First-principles data

Compound & Symmetry & System & Functional & Remark & Result & expt. \\
\hline
Ti3In & Cmcm & - & PET-OMat-S (machine-learned potential) & - & volume per atom 18.2 Å³ per atom & - \\
NbMn2S6 & C2/m & sheet, 1 layer & r2SCAN+rVV10 & - & electronic density of states near the Fermi level (within about 0.2 eV) 0.311 states/eV per atom; electron spin polarization in an energy window around E$_F$ -69.33 %; highest spin magnetic moment among all atomic sites 2.874 μ_B & - \\
BaAu$_2$Ga$_2$(100) slab & I4/mmm, tetragonal & d$_{slab}$ = 6.8 Å & HSE06 & - & electronic density of states near the Fermi level (within about 0.2 eV) 0.466 states/eV per atom & - \\
SrAgIn(10-10) slab & P-62m, hexagonal & d$_{slab}$ = 20.2 Å & HSE06 & - & workfunction 2.58 eV & - \\
Pt$_6$CuSb & P4/mmm, tetragonal & point defect Co$_{\mathrm{Pt}}$ (next to 4 Cu and 8 Pt), 1/24 substitution & HISS & doubtful & net spin magnetization integrated over the cell 4.204 μ_B & - \\
TaW$_3$N$_4$ & Pmm2, orthorhombic & point defect H$_{\mathrm{i}}$ (q = 0), periodic cell with 32 atoms & HSE03 & - & electronic density of states near the Fermi level (within about 0.4 eV) 0.349 states/eV per atom & - \\
ZrPtSe$_2$Te$_2$ & P3m1, trigonal & - & r2SCAN+D3(BJ) & - & electronic density of states near the Fermi level (within about 0.4 eV) 0.191 states/eV per atom & - \\
TaNb2W2Si10 & Fmmm & - & PET-OMat-S (machine-learned potential) & - & volume per atom 14.4 Å³ per atom & - \\
ordered Cd$_{0.5}$Zn$_{0.5}$O & R3m, rhombohedral & point defect Zn$_{\mathrm{Cd}}$ (q = 0) (site 2 of 2), relative to the pure elements, supercell of 32 atoms & r2SCAN+rVV10 & - & formation energy -0.99 eV & - \\
Ba$_2$CaReO$_6$(100) slab & I4/m, tetragonal & d$_{slab}$ = 11.8 Å & r2SCAN & - & electronic density of states near the Fermi level (within about 0.2 eV) 0.550 states/eV per atom & - \\
Ti2Rh9Cu & P4/mmm & neutral Rh vacancy (site 4 of 4), 48-atom cell, from the pure elements & PBEsol & - & formation energy 2.13 eV & - \\
MnRh2In & P4/mmm & Sn substituting for In, under -1% of biaxial strain in the (001) plane, 1 in 8 & PBEsol & - & unit cell dimension a 3.059 angstrom; c-axis length 6.268 angstrom; average distance from the dopant site to its 14 nearest neighbors 2.881 angstrom; per-atom volume change ΔV/V$_0$ -0.040 % & - \\
CsCl-type PdCu & - & point defect Re$_{\mathrm{Pd}}$, 1/16 substitution & r2SCAN+SOC & doubtful & electronic density of states near the Fermi level (within about 0.4 eV) 0.686 states/eV per atom & - \\
BaPbSr$_2$Hf$_2$S$_8$ & Amm2, orthorhombic & - & r2SCAN & doubtful & conduction-band effective mass 0.27 m_0 & - \\
TiNbAlN(11-20) slab & P-6m2, hexagonal & d$_{slab}$ = 6.0 Å & GAM & - & electronic density of states near the Fermi level (within about 0.2 eV) 0.652 states/eV per atom & - \\
Rh$_2$Al$_3$ & P-3m1, trigonal & - & PBEsol+DMFT & - & calculated bandgap 0.00 eV & - \\
RhPtNiAl3 & P4mm & - & PBEsol & - & unit cell dimension a 2.933 angstrom; c-axis length 9.123 angstrom & - \\
WMo$_2$Ru$_3$(11-20) slab & P-6m2, hexagonal & d$_{slab}$ = 8.2 Å & LDA & doubtful: it includes the strain energy of another functional's geometry & surface energy γ 3.29 J m⁻² & - \\
CdGaNO & Pca2$_1$, orthorhombic & - & PBEsol & - & lowest Γ-point phonon frequency excluding acoustic modes (imaginary reported as negative) 70.74 1/cm & - \\
LaIrCoP$_2$ & I-4m2, tetragonal & point defect Ir$_{\mathrm{La}}$ (q = 0), periodic cell with 25 atoms & PBEsol & - & electronic density of states near the Fermi level (within about 0.4 eV) 0.589 states/eV per atom & - \\
CaLa$_2$Ag$_6$ & P6/mmm, hexagonal & point defect V$_{\mathrm{Ag}}$ (q = 0), periodic cell with 27 atoms & r2SCAN & - & electronic density of states near the Fermi level (within about 0.4 eV) 0.673 states/eV per atom & - \\
NaGeSbO$_5$ & C2/c, monoclinic & point defect S$_{\mathrm{O}}$ (site 2 of 3), 1/20 substitution & PBEsol+D3 & doubtful: it includes the strain energy of another functional's geometry & ΔE$_{sub}$ 2.76 eV & - \\
BeCdSe2 & Pna21 & - & r2SCAN & - & unit cell dimension a 6.788 angstrom; cell length b 8.030 angstrom; c-axis length 6.524 angstrom & - \\
Ga2AlAs2P & F222 & - & PBEsol & doubtful: the cell and its end members may not have kept one structure & Ga$_2$AlAs$_3$–Ga$_2$AlP$_3$ mixing energy (F222 endmembers as reference) 13.13 meV/atom & - \\
Zn8Se3Te5 & Cm & neutral Te vacancy (site 5 of 5), 32-atom cell, from the pure elements & r2SCAN & doubtful: it includes the strain energy of another functional's geometry & formation energy 3.37 eV & - \\
SrMg2Ag & Cmcm & (001) surface, 4.2 Å film & PBEsol & - & surface energy γ 0.78 J m⁻² & - \\
PbZn3S4 & P-43m & Al substituting for Zn, 1 in 12 & optPBE-vdW & doubtful: it includes the strain energy of another functional's geometry & ΔE$_{sub}$ 0.17 eV & - \\
rutile-type ZrO$_2$ & - & point defect F$_{\mathrm{O}}$, x_F = 12.5% & WC & doubtful: the moment doesn't fit the electron count, so bands are partly filled on this k-mesh & net spin magnetization integrated over the cell 0.871 μ_B; highest spin magnetic moment among all atomic sites 0.292 μ_B & - \\
β-TeO$_3$ & - & point defect Se$_{\mathrm{O}}$, 1/24 substitution & PBEsol & - & calculated max. energy gap near E$_F$ 0.782 eV; calculated HOMO-LUMO gap 0.000 eV & undoped TeO3 (R-3c): band gap 3.1 eV (reanalysis of a published diffuse reflectance spectrum) \\
FePt$_2$Zn(110) slab & P4/mmm, tetragonal & d$_{slab}$ = 5.9 Å & PBEsol & - & workfunction 5.04 eV & - \\
Mn$_7$FeB$_8$ & Cm, monoclinic & - & PBEsol & - & avg. distance from Mn to its 7 NNs 2.151 angstrom; avg. distance from Fe to its 7 NNs 2.154 angstrom & - \\
Ti$_3$V$_3$C$_5$N & P4/mmm, tetragonal & point defect Vac$_{\mathrm{V}}$ (q = 0) (next to 6 C), periodic cell with 48 atoms & r2SCAN & doubtful & electronic density of states near the Fermi level (within about 0.4 eV) 0.385 states/eV per atom; electron spin polarization in an energy window around E$_F$ 12.43 %; net spin magnetization integrated over the cell 2.166 μ_B; highest spin magnetic moment among all atomic sites 1.002 μ_B & - \\